First-principles data

| formula | space group | case | functional | remark | result | measured |
|---|---|---|---|---|---|---|
| Zn₂SnSiAs₄ | I4̄ | indium-for-zinc substitution (site 1 of 2), substituted fraction x = 1/8 | DFT (LDA) | doubtful: it includes the strain energy of another functional's geometry | ΔE_sub 0.58 eV | - |
| Hf₃Ti₅C₂N₄ | P1 | - | PET-OMAD-S (machine-learned potential) | - | bulk elastic modulus 199 GPa | - |
| silver tin antimonide Ag₃SnSb | P2₁/m | - | DFT-PBEsol | - | bulk elastic modulus 86 GPa | - |
| Ca₄MgCdP₂As₂ | Cm | - | DFT-PBEsol | - | calculated band gap 1.20 eV | - |
| scandium nickel antimonide ScNi₂Sb | P6₃/mmc | (101̄0) face, 7.2 Å thick film | DFT-r2SCAN | - | WF 3.64 eV | - |
| manganese silver selenide MnAg₃Se₄ | I4̄2m | iron-for-manganese substitution, substituted fraction x = 1/4 | DFT-r2SCAN | - | a 5.915 Å; c 11.47 Å; average distance from the dopant site to its 4 nearest neighbors 2.327 Å; change in cell volume per atom -0.335 % | - |
| niobium boride Nb₃B₄ | Immm | - | MS0 | - | density of states N(E) averaged over approximately EF ± 0.2 eV 0.289 states/eV per atom | - |
| strontium scandium rhodium oxide Sr₃ScRhO₆ | R3̄c | palladium-for-rhodium substitution, substituted fraction x = 1/4 | DFT-r2SCAN | - | calculated largest eigenvalue gap in the neighborhood of the Fermi level 0.990 eV; calculated HOMO-LUMO gap 0.000 eV | - |
| Ru-Co-Al compound Ru₂CoAl₃ | P4/nmm | - | DFT-PBEsol | - | calculated band gap 0.00 eV | - |
| Hg2MgZn3SSe5 | Cm | - | DFT-PBEsol | - | volume 24.5 Å3/atom | - |
| PdSeI2 | P-1 | - | MACE-MPA-0+D3(BJ) (machine-learned potential) | - | volume 29.4 Å3/atom | - |
| HfZrAsP | P-3m1 | Y substituting for Hf, 1 in 8 | DFT-HSE06 | - | density of states N(E) averaged over approximately EF ± 0.4 eV 0.227 states/eV per atom | - |
| barium platinum sulfide Ba₆PtS₅ | C2/m | - | DFT-HSE06 | - | calculated largest eigenvalue gap in the neighborhood of the Fermi level 3.480 eV; calculated HOMO-LUMO gap 3.480 eV | - |
| rubidium hafnium chloride | - | (101̄1)-oriented slab, film thickness ~12 Å, {111}-oriented with respect to the parent cubic axes, K in place of the outermost Rb | HSE12 | doubtful: the cells may differ in a second way, such as a distortion that only some of them made, so their differences needn't come from the stated change | E_vac − E_CBM 2.36 eV | - |
| Ti-V-W compound TiV₅W₂ | I4/mmm | tantalum-for-titanium substitution, substituted fraction x = 1/4 | DFT-HSE06 | - | density of states N(E) averaged over approximately EF ± 0.4 eV 1.007 states/eV per atom | - |
| ZrNb₂CN₂ | P3̄m1 | - | mBEEF | - | density of states N(E) averaged over approximately EF ± 0.4 eV 0.376 states/eV per atom | - |
| platinum telluride PtTe | R3̄m | phosphorus-for-tellurium substitution, substituted fraction x = 1/26 | MVS | - | density of states N(E) averaged over approximately EF ± 0.4 eV 0.412 states/eV per atom | - |
| Zn-Ga compound Zn₂Ga | I4/mmm | cadmium-for-gallium substitution, substituted fraction x = 1/9 | DFT-HSE06 | - | ΔE_sub 0.10 eV | - |
| cesium platinum oxide Cs₃PtO₄ | I4/mmm | (100) face, 16.8 Å thick film | DFT-r2SCAN | - | nearest-neighbor distance averaged over all atoms 2.297 Å; height difference between the highest and lowest nuclei in the film 15.87 Å; smallest interatomic separation 1.841 Å | - |
| YRu₂GeP | I4mm | neutral missing yttrium atom, pure-element reservoirs, 25-atom supercell | DFT-r2SCAN | - | defect formation enthalpy ΔHf 4.29 eV | - |
| MgTa2Pd9 | P4/mmm | neutral Ta-on-Pd antisite (site 3 of 4), 24-atom cell, from the pure elements | DFT-HSE06 | doubtful: it includes the strain energy of another functional's geometry | defect formation enthalpy ΔHf 1.45 eV | - |
| rubidium tellurate | I4/mmm | fluorine-for-oxygen substitution (next to 2 Te), substituted fraction x = 1/20 | MS-B86bl | doubtful: it includes the strain energy of another functional's geometry | ΔE_sub -1.30 eV | - |
| ZnTiNb2O8 | P2 | neutral Nb vacancy (4-fold site), 24-atom cell | DFT-HSE06 | - | calculated HOMO-LUMO gap 0.481 eV; cell spin magnetic moment 5 μB; maximum atom-resolved spin moment 1.068 μB | - |
| BiSeI | P21/m | sheet, 2 layers | rVV10 | - | directionally averaged hole effective mass (harmonic mean) 2.206 mₑ | - |
| InGa3N2As2 | P3m1 | neutral In vacancy, 32-atom cell, from the pure elements | PBEsol+D3 | doubtful: it includes the strain energy of another functional's geometry | defect formation enthalpy ΔHf -1.19 eV | - |
| LaLuO3 | Pnma | - | DFT-HSE06 | - | calculated band gap 6.38 eV | optical gap 5.6 eV (at an unstated temperature, on a single crystal) |
| stannite Cu₂ZnGeTe₄ | - | platinum-for-germanium substitution, substituted fraction x = 1/4 | r2SCAN+rVV10 | doubtful | ΔE_sub 0.56 eV | - |
| Hf₅C₃Sn₂ | C2/m | nitrogen-for-carbon substitution (site 2 of 2), substituted fraction x = 1/9 | DFT-r2SCAN | doubtful: two programs disagree under PBEsol | ΔE_sub -1.28 eV | - |
| orthorhombic SiS2 | Ibam | Mg substituting for Si, 1 in 12 | DD-PBE0 | - | calculated largest eigenvalue gap in the neighborhood of the Fermi level 3.097 eV; calculated HOMO-LUMO gap 1.223 eV; cell spin magnetic moment 2 μB; maximum atom-resolved spin moment 0.245 μB | - |
| thallium copper zirconium sulfide Tl₂Cu₂ZrS₄ | C2/m | - | DFT (LDA) | doubtful: the gap is so narrow that the bands may be inverted | conduction-band effective mass 0.36 mₑ | - |
| GaAl3As2P2 | Pm | - | HSE06@PBE | - | calculated largest eigenvalue gap in the neighborhood of the Fermi level 2.101 eV; calculated HOMO-LUMO gap 2.101 eV | - |
| tin disulfide | I4₁/amd | sodium-for-tin substitution, substituted fraction x = 1/8 | DFT-PBEsol | doubtful: the k-mesh, or the interpolation on it, may be too coarse | cell spin magnetic moment 0.333 μB; maximum atom-resolved spin moment 0.076 μB | - |